First-principles data

compound	space group	case	experiment	functional	remark	result
B2PN	P-4m2	-1.6% biaxial strain in the (001) plane	-	DFT (PBEsol)	-	perpendicular strain ε_⊥ along the (001) normal 0.751 %
Mo2SSe2Te	Pm	-3% uniaxial strain along [010]	-	r2SCAN+D3(BJ)	-	unit-cell parameter a 5.784 Å; lattice parameter b 3.224 Å; unit-cell edge length c 13.26 Å; crystal density 6.844 g/cm3; mean nearest-neighbour (NN) spacing 2.506 Å; d_min(S–first shell) 2.403 Å
copper gallium sulfide (CuGa₅S₈)	P4̄2m	-	-	PET-OMat-S+D3(BJ) (machine-learned potential)	-	volume 20 Å3/atom
tin zinc oxide (SnZnO₂)	P4mm	at 4.5 GPa	-	r2SCAN+rVV10	-	volume 15 Å3/atom
Al2SeS	P-6m2	at 1 GPa	-	PBE+D3(BJ)	-	unit-cell parameter a 3.616 Å; unit-cell edge length c 15.68 Å; crystal density 3.086 g/cm3; mean nearest-neighbour (NN) spacing 2.373 Å; d_min(Al–first shell) 2.328 Å; first-shell Al bond distance (max.) 2.560 Å
BaClI	F4̄3m	-	-	DFT (PBEsol)	-	C11 42.76 GPa; C12 17.21 GPa; C44 -2.39 GPa
MgNiFe4O8	R3m	-0.8% biaxial strain in the (0001) plane	MgNiFe4O8 (alloy, Fd-3m): saturation moment per atom = 0.2132 μB (nanostructure, 5 K, SQUID saturation magnetization)	LDA+U	not the ground state	net spin moment 1.6 μB per atom
MgZr₂N₃I	P4/mmm	-	-	PET-OMAD-S (machine-learned potential)	-	lowest optical-branch frequency at the BZ center (negative for an imaginary mode) 39.37 1/cm